{"compound": "CaSrAl₇Ge", "space_group": "P4mm", "system": "lattice parameters set to BaSrAl₇Ge values", "method": "DFT (PBE)", "mean distance to the nearest neighbour [Å]": 2.808, "mean distance from the Ca site to its 16 nearest neighbours [Å]": 3.515}
{"compound": "Ge₃S₄Se₂", "space_group": "P3̄m1", "method": "DFT-LDA", "remark": "doubtful: it includes the strain energy of another functional's geometry", "formation energy [eV per atom]": -0.24}
{"compound": "Na₂VGeO₅", "space_group": "P4/nmm", "method": "PBE+U", "formation energy [eV per atom]": -2.28}
{"compound": "InScZnO4", "space_group": "R3m", "method": "TPSS", "mean electron effective mass [electron masses]": 0.27}
{"compound": "CuGaSSe", "space_group": "Cc", "method": "DFT (PBE)", "hole mass (harmonic mean over directions) [m_e]": 0.252}
{"compound": "Ba₄Zr₃SnO₁₂", "space_group": "P4/mmm", "system": "(001)-plane biaxial strain: +2%", "method": "DFT (PBEsol)", "energy relative to the unstrained cell [meV/atom]": 11.83, "mean in-plane stress, positive in tension [GPa]": 6.284}
{"compound": "ordered In₀.₅GaAl₀.₅O₃", "space_group": "Cm", "system": "at p = 3 GPa", "method": "r2SCAN meta-GGA", "computed band gap [eV]": 2.48}
{"compound": "Sc₅AlN₆", "space_group": "C2/m", "method": "DFT (PBE)", "computed band gap [eV]": 0.21}
{"compound": "HfVAlC", "space_group": "P6̄m2", "system": "P3m1-type order, 0% pairs of dissimilar atoms", "method": "optB88-vdW", "density of states within about 0.4 eV of the Fermi level [states/eV per atom]": 0.500}
{"compound": "AlBiO₃", "space_group": "R3̄", "system": "(0001)-plane biaxial strain: -1.2%", "method": "PBE+D3(BJ)", "energy relative to the unstrained cell [meV/atom]": 2.778, "mean in-plane stress, positive in tension [GPa]": -2.811}
{"compound": "L12 MnNi3", "space_group": "Pm-3m", "system": "+2% uniaxial strain along [111]", "experiment": "unstrained MnNi3 (Pm-3m): volume 11.60 Å³/atom (diffraction)", "method": "DFT (PBE)", "volume [Å³ per atom]": 11.5}
{"compound": "NiRhAsBi", "space_group": "P3m1", "method": "DFT (PBE)", "density of states within about 0.2 eV of the Fermi level [states/eV per atom]": 0.678, "mean Fermi velocity [10⁵ m/s]": 5.038}